Computed values

- rhombohedral Na₅CN₂ (space group R3̄m): r²SCAN density 1.34 g/cm^3, formation energy with respect to competing phases 102 meV/atom, cohesion energy 3.08 eV per atom, D(EF) 0.21 per eV per atom
- monoclinic ScLa₃O₆ (space group P2₁/c): HSE06 average volume per atom 15.2 Å³/atom
- YMgZn2 (space group Fm-3m): r²SCAN density 5.18 g/cm^3, formation energy with respect to competing phases -21 meV/atom, cohesion energy 2.55 eV per atom, D(EF) 0.31 per eV per atom
- tetragonal Sn₃NiBa (space group I4mm), compare: mixture: BEEF-vdW BEEF-vdW formation energy -0.462 eV per atom, Bayesian error estimate for the energy of formation (BEEF-vdW) 0.095 eV per atom, spread of ΔE = E − E(competing-phase mixture) 47 meV/atom, ensemble fraction with E < E(competing-phase mixture) 68 %
- hexagonal Li₃HSe (space group P6₃/mmc): r2SCAN+rVV10 density 2.75 g/cm^3, formation energy with respect to competing phases 57 meV/atom, cohesion energy 2.97 eV per atom
- monoclinic lutetium oxyfluoride (LuOF) (space group P2₁/c): r²SCAN (remark: without LO-TO splitting) highest Γ-point phonon frequency 638 cm⁻¹
- orthorhombic V₃LiN₄ (space group Cmmm), no spin: r²SCAN density 5.36 g/cm^3, cohesion energy 5.51 eV per atom, D(EF) 0.483 per eV per atom
- MgPd2Si (space group Fm-3m): a learned potential, harmonic, on a structure that the potential relaxed and DFT didn't minimum optical mode frequency at Γ from a machine-learning force field (MLFF, imaginary modes negative) 112 cm⁻¹, ω_max(Γ) (MLIP, no LO-TO splitting) 306 cm⁻¹, phonon ω_min over cell-doubling q (ML potential, < 0 if imaginary) 25 cm⁻¹, MLIP minimum phonon frequency ω_min (negative if imaginary, otherwise 0) 0 cm⁻¹, maximum phonon frequency (machine-learning potential) 330 cm⁻¹, first moment of the normalised phonon DOS from a machine-learned potential 172 cm⁻¹
- cotunnite-type PbBr2 (space group Pnma): r²SCAN electron density-of-states effective mass 2.49 m₀, m*e along the lightest axis 0.55 m₀, m*e along the heaviest axis 1.22 m₀, energy separation to the next conduction band at the CBM 0.05 eV, hole density-of-states effective mass 7.85 m₀, smallest principal effective mass of holes 1.31 m₀
- TaMo (space group Cmmm): r²SCAN E_f -0.10 eV per atom
- ZrB6 (space group Pm-3m): r²SCAN average volume per atom 9.6 Å³/atom
- monoclinic magnesium tungsten oxide: r2SCAN, averaged at 300 K average hole effective mass 3.44 m₀
- hexagonal TlHf₂C (space group P6₃/mmc): r²SCAN r2SCAN resistivity of a square wire of width 8 nm at 300 K 19.5 μΩ cm
- tetragonal BiLuTe (space group P4/nmm): r2SCAN+rVV10, from the optical spectrum intraband plasma energy ħω_p 4.76 eV
- marcasite iron ditelluride, temperature: 300, grain: 50: Boltzmann equation in PET-MAD, on a structure that the potential relaxed and DFT didn't MLIP-BTE ⟨κ_lat⟩ at 300 K 16.51 W/(m·K), lattice thermal conductivity (LTC) along the highest-LTC direction, MLFF-based BTE, 300 K 17.15 W/(m·K), lowest directional lattice thermal conductivity at 300 K from the Boltzmann transport equation with a machine-learning interatomic potential 16.05 W/(m·K), ratio of maximum to minimum directional lattice thermal conductivity at 300 K from the Boltzmann transport equation with a machine learning interatomic potential 1.07, MLIP-BTE average κ_lat at 300 K with no isotope scattering 17.61 W/(m·K), mode-averaged relative phonon linewidth ⟨Γ/ω⟩ (MLFF + BTE, 300 K) 0.5 %; vs experimental value: thermal conductivity = 3.36 W/(m K) (polycrystal, 300 K, measured total)
- orthorhombic NaTaO3 (space group Pnma): r²SCAN E_f -2.90 eV per atom; vs experimental value: formation enthalpy = -1378 kJ/mol (orthorhombic perovskite, powder, 298 K, oxide melt solution calorimetry with thermochemical cycle)